| formula | space group | case | experiment | method | remark | result |
|---|---|---|---|---|---|---|
| AuTa3 | P4/mmm | - | AuTa3 (Pm-3n): volume 17.78 Å³/atom (diffraction) | mBEEF | - | V/N 17 A^3/atom |
| NiCoFe(1 1 0) surface | P4/mmm | 3.5 Å thin film | - | r²SCAN | - | surface energy σ 2.4 J/m² |
| CuRuSrO5 | C2/c | neutral vacant Sr site, 32-atom simulation cell | - | GGA-PBEsol | - | average DOS within approximately ±0.4 eV of the Fermi level 0.590 states/eV per atom |
| ordered Sb2S0.5Te2.5 | C2/m | 2D sheet, N = 2 layers | - | rVV10 | - | cleavage energy E_cl 0.4 J/m² |
| AlY6Sb2(10-10) surface | P-62m | 21.2 Å thin film | - | HSE06 | - | average DOS within approximately ±0.2 eV of the Fermi level 0.812 states/eV per atom |
| PtRuTa2 | I4/mmm | neutral vacant Ta site, 32-atom simulation cell | - | HSE06 | - | average DOS within approximately ±0.4 eV of the Fermi level 0.549 states/eV per atom |
| 1T-platinum(IV) sulfide | P-3m1 | vanadium replacing Pt, x_V = 25% | - | LDA | doubtful: the moment doesn't fit the electron count, so bands are partly filled on this k-mesh | total spin moment per cell 1.189 μ_B; largest atomic spin magnetic moment 1.195 μ_B |
| VNb4TaC3 | P1 | - | - | GGA-PBEsol | - | average DOS within approximately ±0.4 eV of the Fermi level 0.455 states/eV per atom |